Calculated properties

* monoclinic Sc2 Te3 (C2/m, #12): GGA-PBEsol atomic volume 28.5 Å³ per atom; vs observed: Sc2 Te3 (Fddd): volume = 29.41 Å³/atom (298 K, diffraction)
* NiBi4 (P4/nbm): GGA-PBEsol atomic volume 26.3 Å³ per atom
* Co4Ru2NiPdCu6 (Amm2): GGA-PBEsol atomic volume 11.6 Å³ per atom
* orthorhombic Nb1 V2 W9 (Immm, #71): PET-MAD-S 1.6 (machine-learned potential) atomic volume 15.7 Å³ per atom